Zr2VAlN2 [Imm2] by PBEsol -> theoretical band gap E_g 0.0 eV
L12 Ni3Fe by r2SCAN -> lattice parameter a 3.514 angstrom, density 8.876 g cm⁻³, mean nearest-neighbour distance 2.485 angstrom [lab value: a = 3.552 Å (Cu3Au (L1_2) type, ordered state)]
Pb2CuAuO4 [P4/mmm] by PBEsol -> atomic volume 15 A^3/atom
ScS2 [C2/m] by r2SCAN (remark: without LO-TO splitting) -> highest-frequency Γ mode without LO–TO splitting 531 cm-1
AlIn3Ge2S2 [C2] by r2SCAN -> conduction-band effective mass 0.08 m_e
InS [Fmm2] by HSE06+D3 -> lowest optical phonon frequency at Γ (imaginary shown as negative) 43.64 cm-1
M'-lutetium orthotantalate by r2SCAN -> atomic volume 12 A^3/atom [lab value: volume 11.92 Å³/atom (diffraction)]
Rb2Pt3Te4 [Fmmm] by r2SCAN -> conduction-band effective mass 0.49 m_e